Calculated properties

Crystal & Symmetry & Case & Method & Remark & Result & experiment \\
\hline
manganese(II) selenate & Cmcm & spins alternating (001) planes & DFT (PBEsol) & - & calculated band gap Eg 0.46 eV & - \\
LiAuTa2O6 & R3 & - & r2SCAN meta-GGA & - & electron effective mass m* 1.34 m0 & - \\
zinc-blende mercury(II) selenide & - & -1.2% biaxial strain in the (111) plane & DFT (PBEsol) & - & lowest ω_opt(Γ) (< 0 if imaginary) 130.9 1/cm & - \\
La2Cu2ZnSn & Pc & - & PET-OMat-S (machine-learned potential) & - & incompressibility 51 GPa & - \\
InGaN2 & P-4m2 & -0.5% biaxial strain in the (001) plane & PBE+D4 & - & average volume per atom 13.4 Å³/atom & - \\
Ba2LaNbO6 & C2/m & +3% uniaxial strain along [001], other dimensions held & HSE06@PBE & - & calculated minimum direct energy gap 4.957 eV & - \\
Ge2Bi2Te5 & R3m & +2.25% biaxial strain in the (0001) plane & rev-vdW-DF2 & - & average volume per atom 32.6 Å³/atom & - \\
La2RuCuSb4 & P-4m2 & - & DFT (PBE) & - & DOS near EF (about ±0.2 eV) 0.735 states/eV per atom; spin polarization around the Fermi energy 1.37 %; largest atomic spin magnetic moment 0.222 Bohr magnetons & - \\
CdC6 & P6/mmm & at 4.5 GPa & GFN1-xTB (tight binding) & - & calculated band gap Eg 0.00 eV & - \\
RuV2NbO8 & Cm & +2.25% uniaxial strain along [001] & PET-OMat-S (machine-learned potential) & - & average volume per atom 13.0 Å³/atom & - \\
FePdB2 & Amm2 & - & PW91 & - & net spin moment 0.36 μB/atom & - \\
Pb2FeH6 & Fm-3m & - & LDA (VWN) & doubtful & mh* (harmonic average over directions) 4.137 m0 & - \\
CaHgGeSb2 & P-6m2 & -1.6% biaxial strain in the (0001) plane & r2SCAN meta-GGA & - & (0001) out-of-plane strain 4.828 % & - \\
HgMg3S3Se & P3m1 & - & PET-OMat-S+D3(BJ) (machine-learned potential) & - & average volume per atom 24.0 Å³/atom & - \\
Ge3Si & C2/m & -0.8% biaxial strain in the (100) plane & PET-OMAD-S (machine-learned potential) & without LO-TO splitting & highest optical phonon frequency at Γ 455 1/cm & - \\
SiWO5 & Pm & - & HSE06@PBE & - & calculated minimum direct energy gap 4.517 eV & - \\
L12 Pd3Fe & Pm-3m & - & EAM (force field) & - & polycrystalline longitudinal elastic wave velocity vl 4.977 km/s; transverse wave speed cT in a polycrystalline solid 2.299 km/s; ΘD (elastic) 319.6 K & - \\
AuSb4 & Ccce & - & r2SCAN meta-GGA & - & formation energy 0.16 eV/atom & - \\
KLiHfN2 & P-4m2 & - & PET-OMat-S (machine-learned potential) & - & lowest ω_opt(Γ) (< 0 if imaginary) 82.13 1/cm & - \\
elemental tin & P63/mmc & - & GFN1-xTB (tight binding) & - & average volume per atom 34.5 Å³/atom & Sn (I41/amd): volume = 27.06 Å³/atom (298 K, diffraction) \\
CrTaN2 & P4/mmm & - & MACE-MPA-0 (machine-learned potential) & without LO-TO splitting & highest optical phonon frequency at Γ 430 1/cm & - \\
Mg2Cd2ZnHgTe6 & C2 & +1% biaxial strain in the (100) plane & PBE+D3(BJ) & - & electron effective mass m* 0.07 m0 & - \\
GaAlO3 & R-3 & -1.2% biaxial strain in the (10-10) plane & MACE-MPA-0 (machine-learned potential) & - & strain energy Es 3.433 meV/atom; mean biaxial stress (tension positive) -4.949 GPa & - \\
TaNbP2 & P1 & - & DFT (PBE) & - & density ρ 8.742 g/cm3; ⟨dNN⟩ 2.538 Å; a-axis lattice constant 4.724 Å; length of lattice vector b 6.185 Å; c lattice constant 7.467 Å & - \\
InAl4P2As3 & R3m & +2% uniaxial strain along [0001] & GFN1-xTB (tight binding) & - & average volume per atom 22.6 Å³/atom & - \\
hafnium titanate & Pc & -0.75% uniaxial strain along [001] & r2SCAN meta-GGA & - & a-axis lattice constant 4.848 Å; length of lattice vector b 5.330 Å; c lattice constant 4.958 Å; density ρ 7.553 g/cm3; ⟨dNN⟩ 1.920 Å; shortest Hf nearest-neighbour distance 2.042 Å & unstrained HfTiO4 (Pbcn): density = 7.21 g/cm³ \\
LiHTaNbO6 & R3 & - & DFT (PBE) & - & average volume per atom 9.9 Å³/atom & - \\
Ba4Bi3 & I-43d & -0.75% biaxial strain in the (111) plane & r2SCAN meta-GGA & - & a-axis lattice constant 10.64 Å; density ρ 6.484 g/cm3; ⟨dNN⟩ 3.562 Å; shortest Ba nearest-neighbour distance 3.561 Å; maximum first-shell bond length around barium 4.081 Å; (111) out-of-plane strain 0.738 % & unstrained Ba4Bi3 (I-43d): a = 10.55 Å (single crystal, single-crystal X-ray diffraction) \\
LiCo2 & P63/mmc & spins ferromagnetic & DFT-LDA & - & net spin moment 0.98 μB/atom & - \\
Sc3SnC & Pm-3m & - & DFT (PBEsol) & - & formation energy -0.87 eV/atom & - \\
Pb2STe & P3m1 & - & PET-MAD-S 1.6 (machine-learned potential) & - & average volume per atom 31.8 Å³/atom & - \\
WVCN & Pmm2 & at 4 GPa & DFT (PBE) & - & average volume per atom 9.6 Å³/atom & - \\